First-principles data

[PET-OMat-S (machine-learned potential)] AlAgCu2 (P-3m1, no. 164): single-crystal elastic constant C44 = 32.11 GPa, νH = 0.360, polycrystalline longitudinal elastic wave velocity vl = 4.502 km s⁻¹, vt (polycrystal) = 2.107 km s⁻¹, θD from elastic constants = 291.3 K
[PET-MAD-S 1.6+D3(BJ) (machine-learned potential)] Hg7S5Se2 (I-4m2): single-crystal elastic constant C44 = 18.17 GPa, νH = 0.402, polycrystalline longitudinal elastic wave velocity vl = 3.021 km s⁻¹, vt (polycrystal) = 1.226 km s⁻¹, θD from elastic constants = 138.2 K
[PET-OMat-S (machine-learned potential)] ReTcO6 (P4/mmm, no. 123): single-crystal elastic constant C44 = 68.58 GPa
[DFT (PBE)] InCuAl2O4 (P-6m2, no. 187): single-crystal elastic constant C44 = 44.61 GPa, νH = 0.271, polycrystalline longitudinal elastic wave velocity vl = 6.942 km s⁻¹, vt (polycrystal) = 3.893 km s⁻¹, θD from elastic constants = 576.6 K
[SevenNet-l3i5 (machine-learned potential)] SrAl2PbO6 (P4/mmm, no. 123): single-crystal elastic constant C44 = 64.90 GPa, νH = 0.342, polycrystalline longitudinal elastic wave velocity vl = 5.995 km s⁻¹, vt (polycrystal) = 2.938 km s⁻¹, θD from elastic constants = 438.7 K
[DFT (PBEsol)] cubic zirconium(IV) carbide: single-crystal elastic constant C44 = 154.1 GPa, νH = 0.211, polycrystalline longitudinal elastic wave velocity vl = 8.297 km s⁻¹, vt (polycrystal) = 5.024 km s⁻¹, θD from elastic constants = 707.8 K [lab value: C44 159.3 GPa (single crystal, 298 K, carbon-deficient, ZrC0.89 to ZrC0.94), Poisson's ratio 0.196, longitudinal speed of sound 8.24 km/s (298 K), Debye temperature 649 K (calorimetric, per gram-atom basis, average or preferred value, low-temperature heat capacity)]
[MACE-MPA-0 (machine-learned potential)] BaZrAu4Al4 (P4mm, no. 99): single-crystal elastic constant C44 = 28.80 GPa, νH = 0.367, polycrystalline longitudinal elastic wave velocity vl = 3.502 km s⁻¹, vt (polycrystal) = 1.606 km s⁻¹, θD from elastic constants = 196.1 K
[MACE-MPA-0 (machine-learned potential)] hexagonal tungsten monocarbide: single-crystal elastic constant C44 = 231.2 GPa, νH = 0.280, polycrystalline longitudinal elastic wave velocity vl = 7.260 km s⁻¹, vt (polycrystal) = 4.013 km s⁻¹, θD from elastic constants = 613.2 K [lab value: C44 328 GPa (single crystal), Poisson's ratio 0.22 (298 K), longitudinal speed of sound 7.18 km/s (ceramic, 98.5% dense, sound velocity measurement), transverse speed of sound 4.4 km/s (ceramic, 98.5% dense, sound velocity measurement), Debye temperature 493 K (hexagonal, calorimetric, computed per mole of metal atoms, not per mole of all atoms, low-temperature specific heat)]
[PBE+D3(BJ)] MgGeN2 (P3m1) (remark: doubtful): single-crystal elastic constant C44 = 50.48 GPa, νH = 0.276, polycrystalline longitudinal elastic wave velocity vl = 7.032 km s⁻¹, vt (polycrystal) = 3.910 km s⁻¹, θD from elastic constants = 562.1 K
[PET-MAD-S 1.6 (machine-learned potential)] NbBi (I41md, no. 109): single-crystal elastic constant C44 = 57.41 GPa, νH = 0.277
[PET-OMat-S (machine-learned potential)] carborundum (SiC) (R-3m, no. 166): single-crystal elastic constant C44 = 136.3 GPa
[PET-OMAD-S+D3(BJ) (machine-learned potential)] ordered InSe0.75S0.25 (P3m1, no. 156): single-crystal elastic constant C44 = 12.26 GPa, νH = 0.294
[DFT (PBE)] chalcopyrite cadmium tin diarsenide (I-42d, no. 122): single-crystal elastic constant C44 = 28.25 GPa, νH = 0.296, polycrystalline longitudinal elastic wave velocity vl = 3.789 km s⁻¹, vt (polycrystal) = 2.040 km s⁻¹, θD from elastic constants = 218.8 K [lab value: transverse speed of sound 2.06 km/s, Debye temperature 223 K (from elastic constants)]
[DFT (PBEsol)] LiAg2Ga (Fm-3m, no. 225), cell parameters taken from LiAg2Al: single-crystal elastic constant C44 = 59.36 GPa, νH = 0.335
[PBE+D3(BJ)] ZrMoS4 (P-6m2): single-crystal elastic constant C44 = 8.23 GPa, νH = 0.302
[PET-OMAD-S (machine-learned potential)] Lu3InN4 (I4/mmm): single-crystal elastic constant C44 = 144.2 GPa, νH = 0.122, polycrystalline longitudinal elastic wave velocity vl = 5.056 km s⁻¹, vt (polycrystal) = 3.316 km s⁻¹, θD from elastic constants = 463.4 K